DFT results

r2SCAN run on CaWO4 [P2/c] finished: calculated band-gap energy = 3.86 eV
DD-r²SCANH with spin-orbit coupling run on chalcopyrite zinc silicon diarsenide [I4̄2d] finished: calculated band-gap energy = 1.75 eV; vs expt.: band gap 1.74 eV
r2SCAN run on Ca2ZrTiSi2O10 [P-1] finished: calculated band-gap energy = 3.67 eV
r²SCAN+rVV10 run on SrCl₂F₈ [I422] finished: calculated band-gap energy = 3.90 eV
HSE06 run on Ba3Bi2TeO9 [P-3c1] finished: calculated band-gap energy = 3.11 eV
HSE06 run on CaFeO3 [P21/c] finished: calculated band-gap energy = 0.90 eV
HSE06 run on Rb2ZnH4 [Pnma] finished: calculated band-gap energy = 5.19 eV
DD-r²SCANH with spin-orbit coupling run on Zn₃Al₂S₆ [R3] finished: calculated band-gap energy = 4.43 eV
HSE06 run on half-Heusler CePtBi finished: calculated band-gap energy = 0.00 eV
HSE06 run on MgAs₂ [I4₁22] finished: calculated band-gap energy = 1.49 eV
HSE06 run on Si2Te [Pmmn] finished: calculated band-gap energy = 0.00 eV
G0W0 with spin-orbit coupling run on NaLiZnTe₂ [P2/m] finished: calculated band-gap energy = 2.65 eV
r2SCAN run on CaNi₂O₄ [Cmcm] finished: calculated band-gap energy = 0.00 eV
HSE06 run on sodium uranate(V) [Pnma] finished: calculated band-gap energy = 3.77 eV
HSE06 run on calcium nitride chloride [R3̄m] finished: calculated band-gap energy = 3.47 eV
HSE06 run on andalusite (Al₂SiO₅) finished: calculated band-gap energy = 6.86 eV; vs expt.: band gap 9.2 eV (andalusite, 300 K, normal-incidence specular reflectance)
GW (G0W0 from r²SCAN) run on ordered CdSiSb₁.₅P₀.₅ [C2] finished: calculated band-gap energy = 1.10 eV
HSE06 run on W2O5 [Cmmm] finished: calculated band-gap energy = 0.00 eV
HSE06 run on In₂TeS₄ [I4/m] finished: calculated band-gap energy = 2.39 eV
HSE06 run on MgSb₂(PO₄)₂(OH)₂ [P1] finished: calculated band-gap energy = 4.89 eV
r²SCAN+U run on Co₃MnO₈ [P6₃mc] finished: calculated band-gap energy = 1.34 eV
HSE06 run on SrTeS₃ [Pna2₁] finished: calculated band-gap energy = 2.22 eV
r²SCAN+U run on alpha-MnB₂O₄ finished: calculated band-gap energy = 4.91 eV
r2SCAN run on Ca₃FeRhO₆ [R3̄c] finished: calculated band-gap energy = 1.32 eV
r2SCAN run on Cu₂SnSe₂S [Cc] finished: calculated band-gap energy = 0.00 eV
HSE06 run on stannite CuZn₂GaS₄ finished: calculated band-gap energy = 2.64 eV
HSE06 run on PbNbF6 [C2/m] finished: calculated band-gap energy = 2.14 eV
HSE06 run on uzonite (tetraarsenic pentasulfide) finished: calculated band-gap energy = 2.50 eV
HSE06 run on rocksalt potassium fluoride finished: calculated band-gap energy = 8.26 eV; vs expt.: band gap 10.8 eV
HSE06 run on PbPr2Ge2S8 [Cc] (remark: 4f levels left out) finished: calculated band-gap energy = 2.95 eV
HSE06 run on Al₂GeO₅ [Cmcm] finished: calculated band-gap energy = 6.02 eV
HSE06 run on InSiSe₃ [P3̄1m] finished: calculated band-gap energy = 1.74 eV